{"compound": "Sc3Pd2Ag", "space_group": "P4/mmm", "method": "GGA-PBEsol", "theoretical E_gap [eV]": 0.00}
{"compound": "Ta4Nb2V", "space_group": "P21/m", "method": "PET-OMat-S (machine-learned potential)", "ΔEf [eV atom⁻¹]": 0.03}
{"compound": "In5Sn2Bi5", "space_group": "C2/m", "method": "HSE", "electronic density of states near the Fermi level (within about 0.4 eV) [states/eV per atom]": 0.451}
{"compound": "Zr5InPb3", "space_group": "P63/mcm", "system": "gallium-on-indium substitution (Ga(In)), 1 in every 4 substituted", "method": "r²SCAN", "substitutional energy [eV]": -0.94}
{"compound": "chalcopyrite magnesium silicon phosphide", "system": "molybdenum-on-magnesium substitution (Mo(Mg)), doped with 6.25% molybdenum", "method": "HSE", "remark": "doubtful", "theoretical max. energy gap near EF [eV]": 1.083, "experiment": "undoped MgSiP2 (chalcopyrite, I-42d): band gap = 2.34 eV (UV-vis-NIR transmittance)"}
{"compound": "BaCuAgO2", "space_group": "C2/c", "method": "r2SCAN+rVV10", "remark": "doubtful: it includes the strain energy of another functional's geometry", "ΔH_mix relative to BaAg2O2 (I41/amd) and BaCu2O2 (I41/amd) [meV per atom]": -10.67}
{"compound": "SrCa2In2Ge", "space_group": "Cmcm", "method": "GGA-PBEsol", "mean atomic volume [Å³ per atom]": 29.4}
{"compound": "orthorhombic LaFeO3", "space_group": "Pnma", "method": "optB88-vdW", "electronic density of states near the Fermi level (within about 0.4 eV) [states/eV per atom]": 0.605, "spin polarisation of the electronic states near the Fermi level [%]": -52.89, "maximum spin magnetic moment on a single atom [μB]": 3.234, "experiment": "ordered moment = 3.77 μB (powder, for Fe, time-of-flight neutron diffraction)"}
{"compound": "SrLaPt2As2", "space_group": "P-3m1", "method": "BEEF-vdW", "remark": "doubtful: it includes the strain energy of another functional's geometry", "ΔEf [eV atom⁻¹]": -1.16}
{"compound": "ordered CdSe0.5Te0.5", "space_group": "P3m1", "system": "sulfur-on-tellurium substitution (S(Te)), 1 in every 9 substituted", "method": "GGA-PBEsol", "substitutional energy [eV]": -0.54}
{"compound": "ZrSe2Br2", "space_group": "C2/m", "system": "neutral Se vacancy (site 2 of 2), 30-atom cell", "method": "HSE06+D3(BJ)", "theoretical max. energy gap near EF [eV]": 2.118, "theoretical E_LUMO − E_HOMO [eV]": 2.118}
{"compound": "Ag2GaAl6", "space_group": "C2/m", "method": "HSE", "remark": "doubtful: it includes the strain energy of another functional's geometry", "ΔEf [eV atom⁻¹]": 0.04}
{"compound": "YScO2", "space_group": "R-3m", "system": "(10-10) facet, 10.2 Å thick film", "method": "MACE-MPA-0 (machine-learned potential)", "surface energy σ [J/m2]": 0.59}
{"compound": "Ga4AlN4P", "space_group": "Imm2", "method": "r²SCAN", "electronic density of states near the Fermi level (within about 0.4 eV) [states/eV per atom]": 0.041}
{"compound": "HgZn3STe3", "space_group": "Amm2", "system": "(010) facet, 21.2 Å thick film", "method": "HISS", "theoretical direct gap Eg,dir [eV]": 1.281}
{"compound": "BaAgBi", "space_group": "P4/nmm", "system": "(100) facet, 12.4 Å thick film", "method": "r²SCAN", "CBM depth below vacuum [eV]": 3.07}
{"compound": "CoNi3Cu2", "space_group": "P3m1", "system": "(11-20) facet, 3.7 Å thick film", "method": "HISS", "electronic density of states near the Fermi level (within about 0.2 eV) [states/eV per atom]": 0.160, "spin polarisation of the electronic states near the Fermi level [%]": 18.28, "maximum spin magnetic moment on a single atom [μB]": 2.399}
{"compound": "Cu2HgGeS3Te", "space_group": "Cm", "system": "(010) facet, 4.0 Å thick film", "method": "HSE", "ionisation energy [eV]": 6.23}
{"compound": "indium zinc sulfide (ZnIn2S4)", "space_group": "P63mc", "system": "neutral vacancy on the sulfur sublattice (V(S)) (next to 3 In and 1 Zn), 42 atoms per supercell, pure elements as reference", "method": "rev-vdW-DF2", "defect formation enthalpy ΔHf [eV]": 1.80}
{"compound": "V2WMo2", "space_group": "R-3m", "system": "(10-11) facet, 7.2 Å thick film", "method": "PET-OMAD-S (machine-learned potential)", "surface energy σ [J/m2]": 3.37}
{"compound": "SnGeTe3", "space_group": "Ima2", "method": "LDA", "ΔEf [eV atom⁻¹]": -0.06}
{"compound": "LaFeCN", "space_group": "P4/nmm", "method": "r²SCAN", "electronic density of states near the Fermi level (within about 0.4 eV) [states/eV per atom]": 0.399}
{"compound": "Pd4Cu3Al2", "space_group": "P-3m1", "method": "EAM (force field)", "mean atomic volume [Å³ per atom]": 14.3}
{"compound": "theta-aluminium oxide", "method": "DD-RSH-CAM", "theoretical max. energy gap near EF [eV]": 8.876, "theoretical E_LUMO − E_HOMO [eV]": 8.876, "experiment": "band gap = 7.4 eV (θ)"}
{"compound": "In2Ag2Au2BiSb", "space_group": "Amm2", "method": "r²SCAN", "mass density [g/cc]": 10.76, "mean nearest-neighbour distance [angstrom]": 2.841, "lattice parameter along the a axis [angstrom]": 17.30, "unit cell dimension b [angstrom]": 3.970, "c-axis length [angstrom]": 10.52, "average distance d_avg from Au to the 9 nearest atoms [angstrom]": 2.974}
{"compound": "Ge2Si10H3", "system": "two-dimensional (2D) nanosheet, Br substituted for the outermost H atoms", "method": "TM", "CBM depth below vacuum [eV]": 4.68}
{"compound": "ScCoTiSi2", "space_group": "C2/m", "system": "(010) facet, 3.9 Å thick film", "method": "r²SCAN", "electronic density of states near the Fermi level (within about 0.2 eV) [states/eV per atom]": 0.956}
{"compound": "Hf2CoCuGe2", "space_group": "P3m1", "method": "PET-OMat-S (machine-learned potential)", "lowest ω_opt(Γ) (< 0 if imaginary) [cm⁻¹]": 108.2}
{"compound": "Al2GeO5", "space_group": "Cmcm", "method": "HSE", "theoretical E_gap [eV]": 6.11}
{"compound": "niobium pentaiodide (NbI5)", "space_group": "P21/c", "system": "sulfur-on-iodine substitution (S(I)) (site 2 of 5), 1 in every 20 substituted", "method": "LDA", "substitutional energy [eV]": 1.00}
{"compound": "Cr5Fe3", "space_group": "Cmmm", "method": "MEAM (force field)", "G_VRH [GPa]": 102.2, "Young's modulus E in the Hill approximation [GPa]": 258.9, "isotropic Poisson ratio (VRH)": 0.267, "aggregate compressional wave velocity VP [km/s]": 6.558, "isotropic aggregate VS [km/s]": 3.698, "Debye temperature ΘD from the average sound velocity [K]": 536.8}
{"compound": "NbV2C2", "space_group": "R-3m", "system": "neutral V vacancy, 35-atom cell", "method": "r²SCAN", "mean outward NN displacement Δr around the defect [angstrom]": 0.031, "largest displacement of a host atom [angstrom]": 0.082}